compound, space group, case, method, remark, result, measured
Ca2SnTe3, P-3m1, -, r2SCAN, -, harmonic mean of the directional hole effective masses 0.344 m0; Voigt–Reuss–Hill shear modulus 25.67 GPa; Hill-averaged Young's modulus 63.70 GPa; C11 71.92 GPa; C12 20.34 GPa, -
C14H8S6, "P21/c, #14", at a pressure of 4 GPa, PET-OMat-S+D3(BJ) (machine-learned potential), -, average volume per atom 10.8 Å³ per atom, "C14H8S6 (P21/c) at ambient pressure: volume = 13.42 Å³/atom (298 K, diffraction)"
LiLuNiSn, F-43m, -, MS0, -, harmonic mean of the directional hole effective masses 0.270 m0, -
Ta2NbW8, "C2/m, #12", at a pressure of 1.5 GPa, r2SCAN, -, density of states within about 0.4 eV of the Fermi energy 0.405 states/eV per atom, -
MnRuRhGe, F-43m, "-3% biaxial strain in the (001) plane, other dimensions held", PBEsol, -, density of states within about 0.2 eV of the Fermi energy 0.551 states/eV per atom; average Fermi velocity 2.328 10⁵ m/s; spin polarization around the Fermi energy 95.78 %; maximum local spin moment 3.237 μB; MAE per atom (> 0 for easy axis) 0.025 meV atom⁻¹; MAE per unit volume (positive for easy-axis anisotropy) 0.316 MJ/m³, -
MgCd2Hg2Se5, "I-4m2, #119", -, WC, doubtful: the gap is so narrow that the bands may be inverted, harmonic mean of the directional hole effective masses 0.083 m0, -
CO2-III, Cmce, -, r²SCAN+D3(BJ), -, harmonic mean of the directional hole effective masses 2.820 m0, -
silver aluminium oxide (AgAlO2), "I-42d, #122", -, HSE06, -, calculated E_g^dir 2.643 eV, -
TaSn2Pt2Se10, "P-3m1, #164", -0.8% axial strain in the [1-100] direction, r²SCAN+D3(BJ), -, average volume per atom 23.4 Å³ per atom, -
titanium(II) selenide (TiSe), "P-6m2, #187", in the ZrSe lattice, PBEsol, -, bulk elastic modulus 56 GPa, -
C6H2B2Cl2O4, "P-1, #2", at a pressure of 2 GPa, r²SCAN+D3(BJ), -, electron band mass 1.55 m0, -
In4AlAs3Sb2, "Imm2, #44", -, PBEsol, -, formation energy per atom -0.15 eV per atom, -